At the r²SCAN, harmonic level, dilithium oxide (Li2O) in P-62m, no. 189 shows a r2SCAN-calculated lowest optical vibrational frequency at Γ (minus sign for imaginary modes) of 97 cm-1, a r2SCAN maximum zone-center phonon frequency without the nonanalytic correction of 702 cm-1, a softest cell-doubling zone-boundary phonon in r2SCAN (imaginary frequencies given as negative) of 112 cm-1, a max. imag. phonon freq. (r2SCAN, listed as negative, 0 if none) of 0 cm-1, a highest r2SCAN phonon frequency of 749 cm-1 and a mean vibrational frequency from the r²SCAN functional of 413 cm-1. Measurements on Li2O (antifluorite, Fm-3m) find a highest zone-centre phonon of 520 cm⁻¹ (powder, Raman spectroscopy).
At the PBE0 level, Lu2MgSnO6 in P21/c shows a mean atomic volume of 11.7 Å^3/atom.
According to r²SCAN+rVV10, Bi2ZnZrO6 in Cc, no. 9 has a D_calc of 7.48 g/cm^3, an energy relative to the most stable decomposition products of 93 meV per atom and an atomization energy per atom of 5.04 eV/atom.
According to HSE06, Ca2CdO3 in I4/mmm, no. 139 has a theoretical band gap of 3.05 eV.